[PET-OMat-S (machine-learned potential)] MnRhNiSi [F-43m]: formation energy from the elements = -0.43 eV atom⁻¹
[GGA-PBEsol] Cu3S2Se [P-6m2, hexagonal], -1.2% [0001] uniaxial strain (remark: doubtful): average transverse strain = 0.256 %
[MACE-MPA-0 (machine-learned potential)] NbWV2O8 [P2/m], +1.5% uniaxial strain along [100]: E_strained − E_unstrained = 0.878 meV per atom, uniaxial stress (tension positive) = 1.624 GPa
[GGA-PBE] CdPbSSe [P3m1, trigonal]: mean atomic volume = 33.1 A^3/atom
[GGA-PBE] BaAs2 [P6/mmm, hexagonal], at the lattice parameters of BaSi2: DOS within ~0.2 eV of EF = 0.336 states/eV per atom
[r²SCAN] CrNb2Hf2N5 [I4/mmm, tetragonal], +2.4% biaxial strain parallel to (001): magnetic moment per atom = 0.19 μB/atom
[GGA-PBE] MoNb2Zr2C5 [R-3m, rhombohedral]: DOS within ~0.2 eV of EF = 0.335 states/eV per atom
[EAM (force field)] Cu6TaTi [Pmm2, orthorhombic] (remark: doubtful: it relaxed to a cell whose proportions differ from the given one's by over 8%): bulk modulus B0 = 122 GPa
[GGA-PBEsol] ordered Ba0.5Sr0.5TiO3 [Pm, monoclinic], +1.6% equibiaxial strain in (100), other strain components zero (remark: doubtful): hole effective mass mh* harmonically averaged over directions = 1.216 m₀
[TPSS] ordered Sn0.5Ge0.5C7 [P-4m2, tetragonal]: electron effective mass m* = 0.41 m₀
[LDA] Co2NiSi3 [P4/mmm, tetragonal]: DOS within ~0.2 eV of EF = 0.647 states/eV per atom
[PET-OMat-S (machine-learned potential)] Zn2PbPAs [P4mm, tetragonal]: elastic stiffness coefficient c11 = 83.47 GPa, elastic stiffness coefficient c12 = 18.51 GPa, elastic stiffness coefficient c13 = 31.95 GPa, elastic stiffness coefficient c33 = 73.88 GPa, elastic stiffness coefficient c44 = -6.52 GPa
[GGA-PBEsol] ordered Sc0.6In0.4N [R-3m, rhombohedral]: hole effective mass mh* harmonically averaged over directions = 0.400 m₀
[LDA] SrCaVO4 [I4mm], +4.5% shear strain between [110] and [001]: average nearest-neighbour interatomic distance = 2.018 Å, distance from strontium to the closest atom in its first coordination shell = 2.344 Å, largest Sr–ligand distance in the first coordination shell = 2.634 Å
[GGA-PBEsol] Al6P5As [P3m1], at 2 GPa: hole effective mass mh* harmonically averaged over directions = 0.387 m₀
[GGA-PBEsol] RuTiBa2O6 [I4/mmm, tetragonal], at the lattice parameters of Sr2TiRuO6 (remark: doubtful: the cells may be in different spin or electronic states, so their differences needn't come from the stated change): DOS within ~0.2 eV of EF = 0.589 states/eV per atom
[PBE0@PBE] HfSn3F10 [Pmmm, orthorhombic]: theoretical Eg (direct) = 4.201 eV
[LAK] AlScBi2O6 [P4/mmm, tetragonal]: theoretical electronic band gap = 1.31 eV
[SevenNet-0 (machine-learned potential)] ZrCdMgGeO6 [R3, rhombohedral]: bulk modulus B0 = 165 GPa
[GGA-PBEsol] ordered Ge0.5Si0.5O2 [C2221, orthorhombic], -0.5% biaxial strain parallel to (010): lowest zone-center optical phonon frequency (negative if imaginary) = 60.50 cm-1
[r²SCAN] Ge2SbGaTe5 [P3m1], P3m1 order with 10% unlike pairs (remark: doubtful: it includes the strain energy of another functional's geometry): E − E(P3m1 order, 20% unlike pairs) = 3.791 meV per atom
[GGA-PBE] AlMg4Sr [P-6m2, hexagonal]: DOS within ~0.4 eV of EF = 0.408 states/eV per atom
[GGA-PBEsol] AlGa2As3 [P3m1, trigonal], at the lattice parameters of Ga2AlP3: ε(0) = 12.4
[r²SCAN] zinc-blende SnC [F-43m]: bulk modulus B0 = 136 GPa
[PET-MAD-S 1.6 (machine-learned potential)] Ru2PS2Br [P21], +2.25% biaxial strain in the (001) plane: mean atomic volume = 17.0 A^3/atom
[r²SCAN+rVV10] rocksalt NaBr [Fm-3m, cubic], -1.2% biaxial strain parallel to (001) (remark: doubtful): lowest zone-center optical phonon frequency (negative if imaginary) = 121.7 cm-1
[GGA-PBEsol] FeLi2Te2 [P-4m2, tetragonal] (remark: not the ground state): magnetic moment per atom = 0.79 μB/atom
[SevenNet-l3i5 (machine-learned potential)] Na4PNF2 [P3m1, trigonal], under 9 GPa: mean atomic volume = 13.3 A^3/atom
[PBE+D3(BJ)] InTe [P63/mmc, hexagonal]: theoretical Eg (direct) = 0.291 eV; vs experimental value: InTe (P63/mmc): band gap = 2.1 eV (film, 1 layer, scanning tunnelling spectroscopy)
[GGA-PBEsol] ordered Cs0.5K0.5Br0.5I0.5 [P4mm, tetragonal], +2% equibiaxial strain in (100), other strain components zero: lowest zone-center optical phonon frequency (negative if imaginary) = 24.84 cm-1, ε∞ (isotropic average) = 2.658, orientationally averaged refractive index in the long-wavelength limit = 1.630
[r²SCAN] Cu2AgNi [I-4m2, tetragonal]: DOS within ~0.2 eV of EF = 0.446 states/eV per atom, mean carrier speed at the Fermi energy = 6.055 10⁵ m/s
[GGA-PBE] SnTi2Ba3O9 [Cmmm, orthorhombic]: formation energy from the elements = -2.78 eV atom⁻¹